Simulation summary

We ran r2SCAN+rVV10 on BaCO3 in R3m (remark: doubtful: it relaxed to a cell whose proportions differ from the given one's by over 8%) and found that its average volume per atom is 14.3 Å³/atom. In experiments on BaCO3 (Pnma), the volume is 15.23 Å³/atom (298 K, diffraction).

When rhombohedral Pb2S3 in R-3m is calculated with r2SCAN+rVV10, the average volume per atom is 24.4 Å³/atom.

When tetragonal ordered Ge0.75Si0.25 in P-4m2 is calculated with GFN1-xTB (tight binding), the average volume per atom is 23.7 Å³/atom.

We ran r2SCAN+D3(BJ)-ATM on triclinic ordered RuAl0.75In2.25 in P1 (under biaxial strain of +1.2% in the (001) plane) and found that its average volume per atom is 21.1 Å³/atom.

We ran mBEEF on orthorhombic ZrGeO4 in Cmmm (under biaxial strain of -2.25% in the (010) plane) and found that its average volume per atom is 10.7 Å³/atom. Experimentally, unstrained ZrGeO4 (I41/a) has a volume of 10.41 Å³/atom (diffraction).

When orthorhombic CoCuPd8 in Cmmm (under 9 GPa) is calculated with PBEsol, the average volume per atom is 13.4 Å³/atom.

We ran r²SCAN on tetragonal LaTiN2 in P4/mmm and found that its average volume per atom is 14.5 Å³/atom.

When Ca2GeAl in Cmcm is calculated with MS-B86bl, the average volume per atom is 24.7 Å³/atom.

When MnNi5 in Cmmm is calculated with HSE06, the average volume per atom is 11.5 Å³/atom.

When B3 BeSe is calculated with r2SCAN+D4, the average volume per atom is 17.0 Å³/atom.

When tetragonal ordered Zr0.5Ti0.5ZnCuIn in P-4m2 is calculated with HSE03+SOC, the average volume per atom is 16.7 Å³/atom.

When rhombohedral YScAl2N4 in R3m is calculated with r²SCAN, the average volume per atom is 10.6 Å³/atom.

When Sc2CS in P63/mmc is calculated with mBEEF, the average volume per atom is 15.5 Å³/atom.

We ran r2SCAN+D3(BJ) on monoclinic ZrSnS2Se2 in Pm (under 6 GPa) and found that its average volume per atom is 21.7 Å³/atom.

When orthorhombic Ge2N2O in Cmc21 (uniaxial strain ∥ [010]: +1%) is calculated with r²SCAN, the average volume per atom is 13.9 Å³/atom. Measurements on unstrained Ge2N2O (Cmc21) find a volume of 13.68 Å³/atom (diffraction).

When Zr4AuIn3 in P4/mmm is calculated with HSE06, the average volume per atom is 21.2 Å³/atom.

When tetragonal NbAu3 in P4/nmm is calculated with AM05, the average volume per atom is 17.2 Å³/atom.

We ran PBEsol on Sr2Mg2CdAgSn4 in C222 and found that its average volume per atom is 26.6 Å³/atom.

We ran vdW-DF-cx on trigonal Li3H2F in P-3m1 and found that its average volume per atom is 8.5 Å³/atom.

When tetragonal AlP in P42/mnm (under biaxial strain of +1.5% in the (100) plane) is calculated with LDA, the average volume per atom is 21.2 Å³/atom.

We ran rev-vdW-DF2 on rhombohedral As4Se3 in R-3m (under 3 GPa) and found that its average volume per atom is 21.5 Å³/atom.

We ran HSE06 on Ca4Pd in Pm-3m and found that its average volume per atom is 37.7 Å³/atom.

When Cs2PoI6 in I4/m (+1.5% biaxial strain in the (001) plane) is calculated with PET-MAD-S 1.6 (machine-learned potential), the average volume per atom is 48.1 Å³/atom. In the lab, unstrained Cs2PoI6 (Fm-3m) shows a volume of 45.52 Å³/atom (diffraction).

We ran LDA on rhombohedral RuCuBi2O6 in R3 (under 2 GPa) (remark: not the ground state; doubtful) and found that its average volume per atom is 11.7 Å³/atom.